## 2H-cuprous aluminate
MN12-SX results
calculated band-gap energy: 3.7 eV

## Pt₃Au₇ (Amm2)
PBEsol results
formation energy from the elements: 0.0 eV atom⁻¹

## CaLa₂IrO₆ (R3̄)
HSE12 results
largest local magnetic moment (spin contribution): 0.750 μB

## CS₁₄ (R3̄m), at 3 GPa
r²SCAN+D3(BJ) results
atomic volume: 22 Å³/atom
measured: CS14 (R-3m) at ambient pressure: volume 25.30 Å³/atom (diffraction)

## GdNbSe₄ (C2/c)
SevenNet-l3i5 (machine-learned potential) results
lowest optical phonon frequency at Γ (imaginary shown as negative): 52.70 cm-1

## AlRhCu₂Ni₂ (Imm2)
HISS results
remark: doubtful: the average over energy may be far from the value at the Fermi level itself, and can even change the other way
density of states within about 0.2 eV of the Fermi energy: 0.417 states/eV per atom

## Co₂PtNi (Pmmm)
LDA results
B0: 269 GPa

## O₂BrF (Cc), at 2 GPa
HSE06+D3 results
atomic volume: 15 Å³/atom